First-principles data

Formula; Space group; System; Theory; Remark; Result; measured
Na₂NiCl₄; I4₁/amd; ↑↓↑↓ spin stacking of (001) planes; GGA-PBEsol; doubtful; D(E) averaged from about 0.4 eV below to about 0.4 eV above EF 0.537 states/eV per atom; -
Si2GeO6; C222; +1% biaxial strain in the (100) plane; PBE+D3(BJ); -; effective mass of electrons 0.54 m₀; -
Mo₂Re₂S₅Se₃; Pm; +1.5% [010]/[001] shear strain; PBE+D3(BJ); -; stress in shear 0.359 GPa; -
SbAlSe₂Te; R3m; -; PBE+D3(BJ); doubtful: the gap is so narrow that the bands may be inverted; directional harmonic mean hole mass ⟨1/mh*⟩⁻¹ 0.230 m₀; -
Al₅YN₆; P4/mmm; -; DFT-LDA; -; E_form -1.47 eV per atom; -
Na₂O; Pn3̄m; -; DFT-LDA; -; average volume per atom 19.7 Å³ per atom; Na2O (Fm-3m): volume = 14.25 Å³/atom (diffraction)
PbTi₂SnS₆; P4/mmm; -; GGA-PBE; -; average volume per atom 21.8 Å³ per atom; -
wurtzite ZnO; -; +3% [0001] uniaxial strain, lateral dimensions fixed; rigid-ion Morse (force field); -; "strain energy 5.908 meV/atom; longitudinal stress in uniaxial tension (+) or compression (−) 5.458 GPa"; -
In₂Bi; P6₃/mmc; -; PET-OMAD-S (machine-learned potential); -; E_form 0.00 eV per atom; -
CaZrPd₂Pb; Cmmm; at 1 GPa; PET-OMAD-S (machine-learned potential); -; average volume per atom 20.4 Å³ per atom; -
In3GaSe4; P3m1; -1% biaxial strain in the (0001) plane; PBE+D3(BJ); -; calculated Eg^dir 0.504 eV; -
B2 AuZn; Pm3̄m; +1.5% [001]/[110] shear strain; GGA-PBE; -; lowest zone-centre optic mode frequency (negative when imaginary) 121.9 cm⁻¹; -
W₃Mo₂C₅; Cm; (100) biaxial strain, ε = -0.75%; SevenNet-0 (machine-learned potential); -; "strain energy 2.087 meV/atom; direction-averaged in-plane stress σip (positive for tension) -4.254 GPa"; -
Zn₂PbBi; Pm; -; GGA-PBEsol; -; bulk elastic modulus 58 GPa; -
In₂GaAlP₄; P3m1; -; SevenNet-0 (machine-learned potential); -; E_form -0.35 eV per atom; -
B₄N₃As; Imm2; -; GFN1-xTB (tight binding); -; D(E) averaged from about 0.2 eV below to about 0.2 eV above EF 0.133 states/eV per atom; -
MgCdZn₂S₄; P3m1; -0.75% axial strain in the [112̄0] direction; GGA-PBE; -; strain averaged over the two transverse directions 0.167 %; -
Sn2PbSeTe2; P3m1; -; PBEsol0; -; calculated Eg^dir 0.779 eV; -
MgAl₂SnO₆; P3̄m1; (0001) biaxial strain, ε∥ = -3%, ε⊥ = 0; HSE; -; calculated Eg^dir 1.570 eV; -
γ-TiAl; P4/mmm; -; PET-OMat-S (machine-learned potential); -; "polycrystalline shear modulus in the Voigt-Reuss-Hill approximation 62.19 GPa; Young's modulus E in the Hill approximation 157.0 GPa; elastic constant C11 181.2 GPa; elastic constant C12 62.27 GPa; elastic constant C13 90.26 GPa; elastic constant C33 144.7 GPa"; TiAl (γ, P4/mmm): shear modulus = 75.7 GPa (298 K), Young's modulus = 185 GPa (298 K)
Ti4Si3Ge; Pmmm; +1% biaxial strain in the (010) plane; PET-OMat-S (machine-learned potential); -; "strain energy 1.758 meV/atom; direction-averaged in-plane stress σip (positive for tension) 1.767 GPa"; -
Dy₂CoPtO₆; P2₁/c; -; PBE+U; -; E_form -2.60 eV per atom; -
Mo₃ReS₈; Pmm2; -; DFT-LDA; -; D(E) averaged from about 0.4 eV below to about 0.4 eV above EF 0.272 states/eV per atom; -
GeSiC₂; R3m; -; LAK; -; calculated Eg 2.21 eV; -
Al₂InGaO₆; P6̄m2; -; GGA-PBE; -; effective mass of electrons 0.26 m₀; -
3R-MoSe₂; -; -; HSE06@PBE; -; calculated Eg^dir 2.100 eV; MoSe2 (2H, P63/mmc): smallest direct gap = 1.6 eV
WMoTe₄; -; nanosheet; GGA-PBE; -; effective mass of electrons 0.43 m₀; -
MnBr2; C2/m; +0.8% biaxial strain in the (001) plane; MS2; -; net spin moment 0.00 Bohr magnetons per atom; -
MnFe₃N; Pm3̄m; -; GGA-PBEsol; -; net spin moment 1.91 Bohr magnetons per atom; -
VMo₂CrN₄; P6̄m2; fixed TaMo₂CrN₄ cell; r²SCAN; doubtful; D(E) averaged from about 0.2 eV below to about 0.2 eV above EF 0.503 states/eV per atom; -
Ag₂Te; Cmce; -; r²SCAN; -; "length of lattice vector a 5.054 Å; b 7.489 Å; lattice constant c 7.569 Å; D_calc 7.959 g/cm^3; average distance from each atom to its closest neighbor 2.889 Å"; Ag2Te (hessite, monoclinic, P21/c): density = 8.4 g/cm³ (specific gravity of mineral)
W₂Mo₂Se₇Te; Cm; (100) biaxial strain, ε∥ = +1.5%, ε⊥ = 0; GFN1-xTB (tight binding); doubtful: it relaxed to a cell whose proportions differ from the given one's by over 8%; "strain energy 4.426 meV/atom; direction-averaged in-plane stress σip (positive for tension) 2.386 GPa"; -